{"compound": "Hg₂SSe(112̄0) slab", "space_group": "P3m1", "system": "8.7 Å slab", "method": "LDA", "ionization energy [eV]": 5.85}
{"compound": "beta-HgS", "method": "r2SCAN", "volume per atom [Å³/atom]": 26.2, "experiment": "volume 25.05 Å³/atom (diffraction)"}